r2SCAN+rVV10 predicts that Ti2Nb2CN3 [P4mm] has a heat of formation of -1.5 eV atom⁻¹.

rVV10 gives a substitutional P impurity at the Se site (P_Se) (site 3 of 4) in ordered SnS1.2Se0.8 [Cm] (1-in-8 replacement) (remark: doubtful: it relaxed to a cell whose proportions differ from the given one's by over 8%) a substitution energy E_sub of 1.5 eV.

rVV10 gives a substitutional Ag impurity at the Mn site (Ag_Mn) (next to 3 Br and 3 Cl) in ordered MnClBr0.5I0.5 [Cm] (1-in-8 replacement) a substitution energy E_sub of 1.4 eV.

In the lab, YVO4 (I41/amd) shows a band gap of 3.7 eV (host lattice of activated phosphor). EV93 gives zircon-type yttrium orthovanadate a calculated largest E_g near the Fermi energy of 3.236 eV and a calculated energy gap between occupied and unoccupied states of 3.236 eV.

LDA gives Ru6IrAg [P4/mmm] a N(E) within ~0.4 eV of E_F of 1.188 states/eV per atom.

LDA predicts that VMoMnFeAl [R3m] has a calculated electronic band gap of 0.0 eV.

As measured, Mg0.25Zn0.75O (alloy, wurtzite, P63mc) has a band gap of 3.8 eV (film, 300 K, optical absorption). DD-r2SCANH predicts that MgZn3O4 [C2/m] has a calculated largest E_g near the Fermi energy of 4.071 eV and a calculated energy gap between occupied and unoccupied states of 4.071 eV.

r2SCAN+D3(BJ)-ATM gives Be substituting for Ge (site 2 of 2) in Ge3N4 [P31c] (1 in 12) a substitution energy E_sub of 1.6 eV.